Pd3Ni4Ge4Si (I4mm), (001) biaxial strain, ε = +1% by r2SCAN => electronic density of states near the Fermi level (within about 0.4 eV) 0.395 states/eV per atom, strain energy Es 1.705 meV atom⁻¹, mean in-plane normal stress in the tension-positive convention 2.079 GPa
Ru2Cu (I4/mcm) by LDA (VWN) => theoretical energy gap 0.00 eV
GaB3N2P2 (P-6m2), using the AlB3N2P2 cell parameters by HSE03 => theoretical energy gap 0.94 eV
VRuO3 (R32) by PBEsol => electronic density of states near the Fermi level (within about 0.2 eV) 0.545 states/eV per atom, spin polarisation near the Fermi level 63.16 %, max. atomic spin moment ms 0.867 μ_B
cubic SrF2 (Fm-3m) by PBE => static εr 7.8 [measured: static permittivity 6.46 (at 300 K, by the method of substitution, on single crystals)]
TiV2NbSi8 (Pmm2) by MACE-MPA-0 (machine-learned potential) (remark: without LO-TO splitting) => highest phonon wavenumber at q = 0 (without LO–TO splitting) 421 cm-1
MgZn6O7 (Cm) by rigid-ion Morse (force field) => bulk modulus B 147 GPa
Ba2TiSnO6 (P4/mmm), +3% biaxial strain in the (001) plane by PET-OMat-S (machine-learned potential) => strain energy Es 20.11 meV atom⁻¹, mean in-plane normal stress in the tension-positive convention 7.288 GPa
CuIn2GeO6 (P-6m2) by LDA (remark: doubtful) => electronic density of states near the Fermi level (within about 0.2 eV) 0.140 states/eV per atom, spin polarisation near the Fermi level 24.11 %
Al2TeSe (P3m1) by rev-vdW-DF2 => E_form -0.53 eV per atom
Zn4GeSi3N8 (P-4), (110) biaxial strain, ε = +0.8% by vdW-DF-C09 => theoretical energy gap 3.00 eV
HfZrTi2O8 (Pm), +1.5% shear strain between [100] and [010] by GLLB-SC => theoretical Eg^dir 5.997 eV
CoAg2Al3 (P3m1), magnetic ordering: ferromagnetic by BLYP (remark: doubtful: it includes the strain energy of another functional's geometry) => E_form 0.07 eV per atom
K4HgAs2 (R-3m) by r2SCAN => softest optical mode frequency at q = 0 (negative if unstable) 36.35 cm-1
InGa3Al2N6 (Cm), under uniaxial strain of +2% in the [100] direction, other dimensions fixed by PBEsol => theoretical energy gap 1.57 eV
CaCu2ZrS4 (Pc), +3.6% biaxial strain in the (100) plane by HSE06 => theoretical Eg^dir 1.579 eV